DFT results

Formula & Symmetry & System & Method & Remark & Volume [Å³/atom] & experiment \\
\hline
rhombohedral BaAgZn$_2$ & R$\bar{3}$m, #166 & - & HISS & - & 26.6 & - \\
Bi2MoO6 & Aea2 & - & DFT-r2SCAN & - & 14.1 & Bi2MoO6 (Pca21): volume 13.64 Å³/atom (diffraction) \\
monoclinic MnCo$_2$Ni$_8$ & C2/m, #12 & - & MACE-MPA-0 (machine-learned potential) & - & 11.1 & - \\
triclinic Mn$_5$FePt$_2$Ni$_8$ & P$\bar{1}$, #2 & (001)-plane biaxial strain: -3% & DFT-r2SCAN & doubtful: this method may have relaxed the cell to another structure than the given one & 11.9 & - \\
cubic Co$_3$RhAl$_4$ & Im$\bar{3}$m, #229 & - & MACE-MPA-0 (machine-learned potential) & - & 12.1 & - \\
orthorhombic ordered Hf$_{1.5}$Zr$_{1.5}$TaN & Fmmm, #69 & - & DFT-PBEsol & - & 17.4 & - \\
orthorhombic Y$_2$CuGe$_6$ & Amm2, #38 & uniaxial strain ε = +1% along [010] & DFT-r2SCAN & - & 19.5 & - \\
orthorhombic SrCuO$_2$ & Cmcm, #63 & - & DFT-PBEsol & doubtful & 13.1 & - \\
orthorhombic MnFe$_3$N$_4$ & Fmm2, #42 & - & DFT-PBEsol & - & 9.2 & - \\
trigonal ordered Ta$_2$V$_3$Ge$_{0.5}$Si$_{0.5}$ & P$\bar{3}$m1, #164 & - & PET-OMat-S (machine-learned potential) & - & 14.9 & - \\
trigonal SnPt$_2$S$_3$Se$_3$ & P3m1, #156 & (0001)-plane biaxial strain: -1.6% & HSE06+D3 & - & 21.2 & - \\
monoclinic Na$_2$YAsO$_4$ & P2/m, #10 & - & OFR2 & - & 12.8 & - \\
monoclinic V$_3$Ru$_2$ & C2/m, #12 & - & DFT-HSE06 & - & 13.0 & - \\
monoclinic ordered Ga$_{0.5}$Al$_{0.5}$Bi & Cm, #8 & - & MACE-MPA-0 (machine-learned potential) & - & 32.8 & - \\
triclinic C$_6$H$_3$I$_2$NSe$_3$ & P$\bar{1}$, #2 & - & HSE06+D3 & - & 19.5 & - \\
trigonal Sb$_3$Ga$_3$N$_5$As & P3m1, #156 & - & SevenNet-0 (machine-learned potential) & - & 18.3 & - \\
tetragonal Zr$_4$GaSi & I422, #97 & under 1.5 GPa & DFT-HSE06 & - & 19.6 & - \\
Ag5Mn2Sb & I4mm & - & SevenNet-0 (machine-learned potential) & doubtful: it relaxed to a cell whose proportions differ from the given one's by over 8% & 18.4 & - \\
AsSbSTe2 & Imm2 & - & DFT-PBEsol & - & 26.0 & - \\
cubic Zn$_3$CuS$_4$ & P$\bar{4}$3m, #215 & uniaxial strain ε = +3% along [111] & DFT-r2SCAN & - & 19.2 & - \\
beta-Mg$_2$SiO$_4$ & - & - & PET-OMAD-S (machine-learned potential) & - & 9.7 & volume 9.63 Å³/atom (diffraction) \\
Ti3Si5C8 & P3m1 & +1% biaxial strain in the (11-20) plane & DFT-r2SCAN & - & 11.5 & - \\
orthorhombic ZrAuSn & Pnma, #62 & - & TM & - & 20.3 & - \\
ReTa2S3Se3 & Cm & - & rVV10 & - & 20.7 & - \\
tetragonal Sc$_5$In$_4$Ge & P4/mmm, #123 & (110)-plane biaxial strain: -3% & DFT-PBEsol & - & 20.2 & - \\
Ni2MoS2Se4 & P3m1 & - & rVV10 & - & 19.8 & - \\
CaO & Pm-3m & at 2 GPa & rigid-ion Morse (force field) & - & 11.8 & CaO (Fm-3m) at ambient pressure: volume 13.92 Å³/atom (298 K, diffraction) \\
monoclinic BeNaAgSiSe$_4$ & C2, #5 & - & DFT-PBEsol & - & 22.5 & - \\
trigonal VPt$_2$S$_6$ & P$\bar{3}$m1, #164 & - & rev-vdW-DF2 & - & 18.2 & - \\
chalcopyrite CuBSe$_2$ & - & under 3 GPa & DFT-HSE06 & - & 16.5 & - \\
rhombohedral RaMoF$_6$ & R$\bar{3}$m, #166 & (11$\bar{2}$0)-plane biaxial strain: -2% & DFT-r2SCAN & - & 15.3 & - \\
trigonal In$_6$As$_5$Sb & P3m1, #156 & - & DFT-r2SCAN & - & 29.6 & - \\